Simulation summary

At the r2SCAN+rVV10 level, rhombohedral InBiSe$_2$ (R$\bar{3}$m, rhombohedral) shows an average volume per atom of 28.1 A^3/atom.

At the r2SCAN level, rhombohedral Zn$_2$Cu$_{15}$Ca$_2$ (R$\bar{3}$m, rhombohedral) shows an average volume per atom of 13.8 A^3/atom.

At the r2SCAN level, monoclinic Ni$_6$Co$_2$W (C2/m, monoclinic) shows an average volume per atom of 11.0 A^3/atom.

At the r2SCAN+U level, rhombohedral FeY$_2$LiO$_6$ (R$\bar{3}$, rhombohedral) shows an average volume per atom of 10.4 A^3/atom.

According to r2SCAN+rVV10, monoclinic InCdCsTe$_3$ (C2/c, monoclinic) has an average volume per atom of 40.1 A^3/atom. Experimentally, InCdCsTe3 (C2/c) has a volume of 39.58 Å³/atom (293 K, diffraction).

According to r2SCAN, orthorhombic Sn$_2$MgSc$_2$ (Cmc2$_1$, orthorhombic) has an average volume per atom of 23.9 A^3/atom.

At the r2SCAN level, monoclinic KAuI$_4$O$_{12}$ (C2, monoclinic) shows an average volume per atom of 16.3 A^3/atom.

At the r2SCAN level, orthorhombic BeHgS$_2$ (Pmn2$_1$, orthorhombic) shows an average volume per atom of 19.3 A^3/atom.

According to r2SCAN+rVV10, monoclinic Bi$_6$La$_5$Ca (C2/m, monoclinic) has an average volume per atom of 36.0 A^3/atom.

At the r2SCAN+U+rVV10 level, monoclinic TiUBr$_6$ (C2/m, monoclinic) shows an average volume per atom of 31.3 A^3/atom.

According to r2SCAN+U, monoclinic Fe$_5$O$_2$F$_8$ (P2$_1$, monoclinic) has an average volume per atom of 11.7 A^3/atom.

According to r2SCAN+U, triclinic Li$_3$Cr$_2$P$_2$O$_8$F$_2$ (P$\bar{1}$, triclinic) has an average volume per atom of 10.6 A^3/atom.

According to r2SCAN, Y6P2SeS3 (C2/m) has an average volume per atom of 22.2 A^3/atom.

At the r2SCAN+rVV10 level, tetragonal TlRb$_3$Br$_4$ (I4/mmm, tetragonal) shows an average volume per atom of 38.9 A^3/atom.

At the r2SCAN level, hexagonal Cu$_5$Sc (P6/mmm, hexagonal) shows an average volume per atom of 13.7 A^3/atom.

According to r2SCAN+U, trigonal MoInMnF$_6$ (P$\bar{3}$1c, trigonal) has an average volume per atom of 17.7 A^3/atom.

According to r2SCAN, Pt3CuSi5 (C2/c) has an average volume per atom of 15.7 A^3/atom.

At the r2SCAN+rVV10 level, As10Te3 (R-3m) shows an average volume per atom of 24.1 A^3/atom.

According to r2SCAN, Y2Hf3Si4 (P21/c) has an average volume per atom of 19.6 A^3/atom.

According to r2SCAN+U+rVV10, monoclinic UCuBr$_6$ (C2, monoclinic) has an average volume per atom of 31.0 A^3/atom.

At the r2SCAN level, monoclinic CoY$_6$S$_5$ (C2/m, monoclinic) shows an average volume per atom of 21.7 A^3/atom.

At the r2SCAN+U level, monoclinic CrCoTlF$_6$ (Cm, monoclinic) shows an average volume per atom of 15.4 A^3/atom.

At the r2SCAN level, monoclinic Fe$_4$VGe (C2/m, monoclinic) shows an average volume per atom of 12.3 A^3/atom.

At the r2SCAN+rVV10 level, AlLaBaTe4 (P2_1/m, monoclinic) shows an average volume per atom of 35.4 A^3/atom.

At the r2SCAN level, orthorhombic GaMg$_2$La (Cmcm, orthorhombic) shows an average volume per atom of 24.6 A^3/atom.

At the r2SCAN level, Ba2NbSbO6 (Pmmn) shows an average volume per atom of 16.2 A^3/atom.

According to r2SCAN, orthorhombic Ga$_2$CuLaSi (Imm2, orthorhombic) has an average volume per atom of 18.5 A^3/atom.

At the r2SCAN level, rhombohedral In$_2$ZnCoLa$_6$ (R$\bar{3}$, rhombohedral) shows an average volume per atom of 29.1 A^3/atom.

At the r2SCAN+rVV10 level, monoclinic ScTbK$_2$Te$_4$ (P2/m, monoclinic) shows an average volume per atom of 33.5 A^3/atom.

At the r2SCAN level, orthorhombic PtIr$_2$Ti$_3$ (Cmmm, orthorhombic) shows an average volume per atom of 15.0 A^3/atom.

According to r2SCAN, monoclinic NbAc$_2$KO$_6$ (C2/m, monoclinic) has an average volume per atom of 17.0 A^3/atom.

At the r2SCAN level, AuHfN (R-3m) shows an average volume per atom of 16.3 A^3/atom.